Task: estimate the B3PW91 result for In$_{3}$IrO$_{6}$ in R$\bar{3}$, no. 148.
Answer: computed lowest direct bandgap 1.783 eV

Q: What does HSE06 give for ramsdellite TiO2 in Pnma (+3% uniaxial strain along [010])?
A: The computed lowest direct bandgap is 4.151 eV, the directional harmonic mean hole mass ⟨1/m$_{h}$*⟩⁻¹ is 1.509 m_0, the strain energy is 10.79 meV per atom and the σ$_{uniaxial}$ (tensile > 0) is 9.933 GPa.
Measurements on unstrained TiO2 (anatase, I41/amd) find a smallest direct gap of 3.5 eV and a hole mass of 0.8 m_e.

Q: What does GGA-PBEsol give for In$_{5}$AlP$_{5}$As in P3m1, no. 156?
A: The computed lowest direct bandgap is 0.441 eV.

Task: estimate the GGA-PBEsol result for scheelite-type LuVO4 in I41/a (+1.6% biaxial strain in the (001) plane, other dimensions held).
Answer: computed lowest direct bandgap 2.485 eV
Experiment gives unstrained LuVO4 (I41/amd) a band gap of 3.87 eV (luminescence excitation spectra).

Q: What does HSE06+D3(BJ) give for Ta$_{3}$SBr$_{7}$ in Cm, no. 8 (-3% uniaxial strain along [010])?
A: The computed lowest direct bandgap is 1.666 eV and the median energy of optical excitations is 6.491 eV.

Task: estimate the rVV10 result for hexagonal molybdenum ditelluride (+3% shear strain between [11-20] and [0001]).
Answer: computed lowest direct bandgap 0.928 eV
When MoTe2 (P63/mmc) is measured, the smallest direct gap is 1.06 eV (roughly, as the A exciton's energy, at an unstated temperature, by spectroscopic ellipsometry, on exfoliated multilayer flakes).

Q: What does r2SCAN+SOC give for ordered BaSrSi$_{0.5}$Ge$_{0.5}$ in P$\bar{4}$m2, no. 115?
A: The computed lowest direct bandgap is 0.286 eV.

Task: estimate the mTASK result for Ba$_{2}$Ga$_{2}$O$_{5}$ in Ima2, no. 46 (on the lattice of Ba2In2O5).
Answer: computed lowest direct bandgap 1.881 eV